Computed values

| compound | symmetry | case | theory | remark | result | experiment |
|---|---|---|---|---|---|---|
| Bi2S3 | - | sheet, -1% biaxial strain in its plane | DFT (PBEsol) | - | calculated band-gap energy 1.47 eV | - |
| hexagonal MnTe | - | - | DFT (PBEsol) | - | N(E) within ~0.2 eV of E$_F$ 0.146 states/eV per atom; largest local spin magnetic moment μ$_{spin}$ 3.894 Bohr magnetons | ordered moment 4.62 μB (single crystal, for Mn, 2 K, single-crystal neutron diffraction) |
| Al$_2$InN$_3$ | P$\bar{3}$m1 | - | DFT-LDA | - | calculated band-gap energy 2.29 eV | - |
| Fe$_3$CoPt$_8$ | P2/m | - | DFT-LDA | not the ground state | N(E) within ~0.4 eV of E$_F$ 1.047 states/eV per atom; spin polarisation of the electronic states near the Fermi level -32.73 %; largest local spin magnetic moment μ$_{spin}$ 2.933 Bohr magnetons | - |
| Sr$_2$CaF$_6$ | Immm | pressurized to 10 GPa | DFT (PBEsol) | doubtful | orientationally averaged effective hole mass (harmonic average) 2.335 m_e | - |
| ScCu$_4$In$_3$O$_8$ | C2/m | +0.8% isotropic strain within the (001) plane | MACE-MPA-0 (machine-learned potential) | - | volume 14.2 Å³ per atom | - |
| SbFeO$_3$ | R3c | - | PET-OMat-S (machine-learned potential) | not the ground state | volume 13.7 Å³ per atom | - |
| Fe$_5$CoPtCu | P4/mmm | - | SevenNet-0 (machine-learned potential) | - | elastic stiffness constant C$_{44}$ 71.76 GPa; VRH Poisson's ratio 0.429 | - |
| TiWO$_5$ | I4mm | - | DFT (PBE) | doubtful | conduction-band effective mass 0.39 m_e | - |
| Li$_3$Cd | Fm$\bar{3}$m | - | DFT (PBEsol) | - | calculated density 3.102 g/cm^3; avg. NN distance r$_{NN}$ 2.851 Å; a-axis length 6.583 Å; average distance from the Cd site to its 8 nearest neighbors 2.851 Å | - |
| Y$_2$ScInN$_4$ | P4mm | - | DFT (PBEsol) | doubtful | frequency of the lowest Γ-point optical mode (negative values denote imaginary frequencies) 31.45 cm⁻¹ | - |
| monoclinic HfO$_2$ | - | - | DFT (PBE) | - | orientationally averaged effective hole mass (harmonic average) 2.362 m_e | - |
| Cu$_3$AsP$_2$Cl$_2$ | Fmm2 | pressurized to 3 GPa | rSCAN | - | N(E) within ~0.2 eV of E$_F$ 0.345 states/eV per atom | - |
| HfSnSe$_4$ | P$\bar{3}$m1 | +0.8% isotropic strain within the (0001) plane | PBE+D3(BJ) | - | a-axis length 3.803 Å; unit cell dimension c 12.12 Å; calculated density 6.705 g/cm^3; avg. NN distance r$_{NN}$ 2.702 Å; minimum distance from Sn to its nearest neighbors 2.719 Å; longest Sn–neighbour distance in the first coordination sphere 2.719 Å | - |
| Rh5Ni3 | Cmm2 | - | DFT (PBE) | - | calculated band-gap energy 0.00 eV | - |
| NaAuO | Cmme | - | DFT (PBEsol) | - | calculated density 7.080 g/cm^3; avg. NN distance r$_{NN}$ 2.059 Å; a-axis length 6.878 Å; length of lattice vector b 7.521 Å; unit cell dimension c 4.280 Å; average distance from the Na site to its 2 nearest neighbors 2.199 Å | - |